At the optB86b-vdW level, AuCu3-type ThSn$_3$ (space group Pm$\bar{3}$m) (remark: without LO-TO splitting) shows a highest zone-center phonon frequency of 137 cm-1. According to DFT (r2SCAN), TaTiWMo (space group Pmmn) (uniaxially strained by -3% along [100]) has a longest distance from Ta to its first shell of neighbours of 2.808 Å and a mean transverse strain of 1.087 %. At the DFT (r2SCAN) level, WC-type MoP shows a formation energy of -0.70 eV/atom. According to DFT-PBE, Ba$_2$AlTaO$_6$ (space group Fm$\bar{3}$m) has a mean electron effective mass of 0.88 m_e. At the rev-vdW-DF2 level, 3R-MoS$_2$ shows a density of 4.964 g/cm³, a mean distance to the nearest neighbour of 2.410 Å, a lattice constant a of 3.171 Å, a lattice constant c of 18.45 Å and a mean distance from the S site to its 3 nearest neighbours of 2.410 Å. As measured, MoS2 (R3m) has a density of 5.0098 g/cm³ (3R, single crystal) and a = 3.17, c = 18.38 Å (3R). According to DFT-PBE, Mg$_2$Cd$_2$HgSe$_5$ (space group P3m1) (remark: doubtful: the gap is so narrow that the bands may be inverted) has a hole mass (harmonic mean over directions) of 0.173 m_e. According to WC, LuTaO4 (space group Cmmm) has a theoretical smallest direct gap of 2.604 eV. At the DFT-PBE level, RuNi$_2$Co$_3$ (space group P3m1) shows a density of 9.515 g/cm³, a mean distance to the nearest neighbour of 2.486 Å, a lattice constant a of 2.562 Å, a lattice constant c of 12.13 Å and a mean distance from the Ni site to its 12 nearest neighbours of 2.540 Å. At the WC level, SnS$_2$ (space group Fd$\bar{3}$m) shows a volume of 23.1 Å³/atom. According to DFT-PBEsol, HfGeSi$_4$O$_{12}$ (space group C2) (pressurized to 9 GPa) (remark: doubtful) has a hole mass (harmonic mean over directions) of 6.482 m_e. According to DFT (LDA), Al$_6$PAs$_5$ (space group Pm) ((001)-plane biaxial strain: -1.5%) has a mean electron effective mass of 0.30 m_e. According to DFT (r2SCAN), Na2Zn (space group I4/mcm) (remark: doubtful: it relaxed to a cell whose proportions differ from the given one's by over 8%) has a volume of 26.1 Å³/atom. According to DFT (LDA), Nb2TiVO8 (space group Cm) (+0.75% uniaxial strain along [001]) has a longest distance from Ti to its first shell of neighbours of 2.300 Å and a mean transverse strain of -0.223 %. According to DFT-PBE, Na$_2$TaNbO$_6$ (space group R$\bar{3}$) (-3% [0001] uniaxial strain, lateral dimensions fixed) (remark: doubtful) has a hole mass (harmonic mean over directions) of 3.438 m_e. According to PBE+D3, GaSb-I (uniaxially strained by -0.8% along [001]) has an energy relative to the unstrained cell of 0.275 meV/atom and a uniaxial stress, positive in tension of -0.393 GPa. According to DFT-PBE, MnFe$_3$ (space group C2/m) ((001)-plane biaxial strain: +1%) (remark: doubtful) has a density of states within about 0.2 eV of the Fermi level of 1.358 states/eV per atom, a mean Fermi velocity of 2.423 10⁵ m/s, a spin polarisation near the Fermi level of 9.69 %, a largest spin moment on one atom of 1.978 μB, an energy relative to the unstrained cell of 2.071 meV/atom and a mean in-plane stress, positive in tension of 2.855 GPa. According to HSE06@PBE, GeSi3O8 (space group P3) has a theoretical smallest direct gap of 6.782 eV. At the DFT-PBEsol level, rutile HfO2 (space group P42/mnm) (+3% uniaxial strain along [110]) (remark: doubtful) shows a static dielectric constant of 30.8. In experiments on unstrained HfO2 (phase not stated), the static permittivity is 25 (298 K). At the PET-OMat-S (machine-learned potential) level, KMnSe2 (space group R3m) (remark: not the ground state) shows a volume of 24.8 Å³/atom. At the DFT-PBEsol level, La2CdSnO6 (space group P21/c) shows a mean electron effective mass of 0.62 m_e. According to DFT (LDA), PdNiSi$_2$ (space group P2$_1$) has a density of states within about 0.2 eV of the Fermi level of 0.309 states/eV per atom. According to TASK, Mg$_4$SeTe$_3$ (space group P3m1) ((0001)-plane biaxial strain: -1%) has a theoretical band gap of 4.22 eV. According to DFT-PBE, RuCoSn$_2$ (space group P2$_1$) ((010)-plane biaxial strain: -1%) has a lattice constant a of 5.070 Å, a lattice constant b of 5.195 Å, a lattice constant c of 5.093 Å, a density of 9.841 g/cm³, a mean distance to the nearest neighbour of 2.626 Å and a shortest distance from Ru to its first shell of neighbours of 2.636 Å. At the SevenNet-l3i5 (machine-learned potential) level, Li$_2$Pd$_3$SeO$_8$ (space group R$\bar{3}$m) shows a volume of 12.1 Å³/atom. According to HSEsol, AgBiO2 (space group P63/mmc) has a theoretical smallest direct gap of 2.659 eV. According to SCAN, CrO (space group P42/mmc) (-0.8% biaxial strain in the (001) plane) has a mean electron effective mass of 0.84 m_e. According to DFT-PBE, Ru$_4$Ge$_3$Si (space group R3) ((0001)-plane biaxial strain: +1%) has an energy relative to the unstrained cell of 3.180 meV/atom and a mean in-plane stress, positive in tension of 3.651 GPa. According to DFT-PBE, Ta$_3$Mo$_3$C$_4$ (space group P3m1) ((0001)-plane biaxial strain: +0.8%) has a volume of 12.5 Å³/atom. At the PET-MAD-S 1.6 (machine-learned potential) level, BaZrSe$_3$ (space group P6$_3$/mmc) shows a volume of 28.9 Å³/atom. According to optB86b-vdW+U, H$_2$MnO$_2$ (space group C2/m) has a largest spin moment on one atom of 4.652 μB. When H2MnO2 (P-3m1) is measured, the ordered moment is 4.95 μB (powder, for Mn, low-temperature magnetic structure determination). According to PBE+D3(BJ), In$_8$Se$_7$S (space group P3m1) ([11$\bar{2}$0], [0001] shear strain component = +0.75%) has a mean distance to the nearest neighbour of 2.646 Å, a shortest distance from S to its first shell of neighbours of 2.568 Å and a longest distance from S to its first shell of neighbours of 2.568 Å. According to PET-OMat-S (machine-learned potential), TaSnSi (space group P3$_2$12) has a lowest optical phonon at the zone centre (negative if imaginary) of 82.72 cm⁻¹.